DFT results

Task: estimate the MACE-MPA-0 (machine-learned potential) result for tetragonal CSi9 (I-4m2, no. 119).
Answer: incompressibility 88 GPa

Q: What does CHGNet 0.3.0 (machine-learned potential) give for rhombohedral AlBiO3 (R3c, no. 161) (at 5 GPa)?
A: The incompressibility is 168 GPa.

Q: What does PET-OMAD-S (machine-learned potential) give for Mo (Im-3m)?
A: The incompressibility is 259 GPa.
In experiments on it, the bulk modulus is 272 GPa.

Q: What does PBEsol give for tetragonal Al3NAs2 (I-4m2, no. 119)?
A: The incompressibility is 95 GPa.

Q: What does GFN1-xTB (tight binding) give for monoclinic AlGa3In2P6 (Cm, no. 8)?
A: The incompressibility is 61 GPa.

Task: estimate the PET-OMat-S (machine-learned potential) result for BeZn3S3Se (P3m1).
Answer: incompressibility 68 GPa

Q: What does PET-MAD-S 1.6 (machine-learned potential) give for trigonal WTiN (P31m, no. 157)?
A: The incompressibility is 251 GPa.

Q: What does SevenNet-l3i5 (machine-learned potential) give for Sn2Ge5Se7 (C2/m)?
A: The incompressibility is 54 GPa.

Task: estimate the PET-OMAD-S (machine-learned potential) result for tetragonal TeMoO6 (P4/mmm, no. 123).
Answer: incompressibility 161 GPa

Q: What does LDA give for wurtzite aluminum arsenide?
A: The incompressibility is 74 GPa.
In the lab, AlAs (zincblende, F-43m) shows a bulk modulus of 77 GPa.

Task: estimate the SevenNet-l3i5+D3(BJ) (machine-learned potential) result for trigonal PbGeBr6 (P312, no. 149).
Answer: incompressibility 11 GPa

Q: What does PBEsol give for NaCl-type tin monosulfide?
A: The incompressibility is 62 GPa.
When SnS (Pnma) is measured, the bulk modulus is 36.6 GPa (synchrotron powder XRD under pressure).

Q: What does PBEsol give for rhombohedral ordered Ge2.5Si0.5N4 (R-3m, no. 166)?
A: The incompressibility is 245 GPa.

Q: What does EAM (force field) give for rhombohedral CuCo (R-3m, no. 166)?
A: The incompressibility is 140 GPa.

Q: What does EAM (force field) give for CoAg2Cu (P-6m2)?
A: The incompressibility is 130 GPa.

Q: What does PET-OMat-S (machine-learned potential) give for monoclinic SnMnLa2O6 (C2/m, no. 12)?
A: The incompressibility is 126 GPa.